compound & symmetry & system & theory & remark & result & experiment \\
\hline
Mn$_6$IrPd & P-6m2 & uniaxial strain ε = +0.8% along [0001] & PET-OMAD-S (machine-learned potential) & - & strain energy E$_s$ 0.906 meV per atom; uniaxial stress (tension positive) 3.231 GPa & - \\
MoReS$_2$Se$_2$ & P3m1 & - & PBE+D3(BJ) & - & electronic DOS in a window of about ±0.2 eV centered on the Fermi energy 0.485 states/eV per atom & - \\
KLiTi$_4$O$_8$ & F-43m & - & DFT (PBE) & - & a-axis lattice constant 8.780 Å; ρ 3.587 g/cc; average nearest-neighbor distance ⟨d$_{NN}$⟩ 2.050 Å & - \\
Ga$_3$AlP$_2$As$_2$ & Cm & uniaxial strain ε = +0.75% along [001] & PBE+D3(BJ) & - & calculated minimum vertical band gap 1.154 eV & - \\
klockmannite copper(II) selenide & P6$_3$/mmc & +3% isotropic strain within the (0001) plane & PET-MAD-S 1.6 (machine-learned potential) & - & mean atomic volume 20.8 Å³ per atom & unstrained CuSe (P63/mmc): volume = 19.31 Å³/atom (diffraction) \\
GeSiO4 & Cmmm & -0.75% biaxial strain in the (001) plane & DFT (PBE) & without LO-TO splitting & highest Γ-point phonon frequency 868 cm^-1 & - \\
Cd$_3$ZnS$_3$Se & Imm2 & - & HSE06@PBE & - & calculated band gap 2.00 eV & - \\
YAg$_2$ & P6/mmm & - & MACE-MPA-0 (machine-learned potential) & - & stiffness matrix element C44 17.94 GPa; Poisson's ratio ν$_H$ in the Hill approximation 0.360; longitudinal sound speed in the polycrystalline material 3.251 km s⁻¹; polycrystalline shear wave velocity 1.522 km s⁻¹; Debye characteristic temperature from elastic data 180.7 K & - \\